First-principles data

DFT (r2SCAN) run on Nb4N5 in I4/m, no. 87, [100] axis strained uniaxially by +0.75% finished: lattice parameter c = 4.272 Å, ρ_calc = 7.204 g/cm^3, mean nearest-neighbour (NN) spacing = 2.110 Å, minimum first-shell coordination distance d_min of N = 2.079 Å, first-shell N bond distance (max.) = 2.231 Å, mean ε_trans = -0.137 %; vs expt.: unstrained Nb4N5 (I4/m): a = 6.853, c = 4.27 Å (powder)
DFT (r2SCAN) run on Heusler TaRu2Al in Fm-3m, no. 225 finished: min. optical phonon freq. at Γ (imag. as negative) = 178.8 cm^-1
DFT (r2SCAN) run on YHgO6I in P312, no. 149, constrained to the AcHgO6I lattice finished: min. optical phonon freq. at Γ (imag. as negative) = 36.44 cm^-1, average high-frequency dielectric constant = 4.107, directionally averaged long-wavelength refractive index = 2.027
DFT (r2SCAN) run on Zn3HgW2O8 in P1, no. 1, ε = +2.4% along [001], all other strain components zero finished: calculated E_gap = 1.7 eV
hybrid DFT (HSE06) run on NiCuZnAl in P4mm, no. 99 (remark: doubtful: it includes the strain energy of another functional's geometry) finished: ΔHf = -0.3 eV per atom
hybrid DFT (HSE06) run on Si3Ge2Sn in P3m1, no. 156 finished: mean atomic volume = 23 Å^3/atom
DFT (r2SCAN) run on SrMgNBr in R-3m, no. 166 finished: min. optical phonon freq. at Γ (imag. as negative) = 32.62 cm^-1, average high-frequency dielectric constant = 4.820, directionally averaged long-wavelength refractive index = 2.196, refractive index difference ne − no = -0.031
SevenNet-0 (machine-learned potential) run on Zn3Al in C2/m, -2% biaxial strain in the (010) plane finished: min. optical phonon freq. at Γ (imag. as negative) = 66.23 cm^-1
GW (G0W0 from r²SCAN) run on MgZrN2 in R-3m, no. 166 finished: calculated lowest direct bandgap = 3.012 eV
DFT (r2SCAN) run on ZnBr3 in C2, no. 5 finished: vt (polycrystal) = 1.114 km s⁻¹, θD^el = 114.1 K
SG4 run on SrCaB4C4 in I422, no. 97 finished: mean atomic volume = 11 Å^3/atom
hybrid DFT (HSE06) run on In3Ga5P2As6 in R3m, at 1 GPa finished: calculated lowest direct bandgap = 0.732 eV
DFT (PBEsol) run on K2Tl2SeS3 in Fmm2 finished: mean atomic volume = 26 Å^3/atom
DFT-LDA run on RbSrCO3F in P-6m2, no. 187 finished: ΔHf = -2.7 eV per atom
DFT (PBEsol) run on ordered Ba0.25Ca0.75Se in P6_3/mmc, no. 194 finished: bulk modulus = 48 GPa
HISS run on Ca2InGaN2 in P4mm, no. 99, at 3 GPa finished: calculated E_gap = 0.0 eV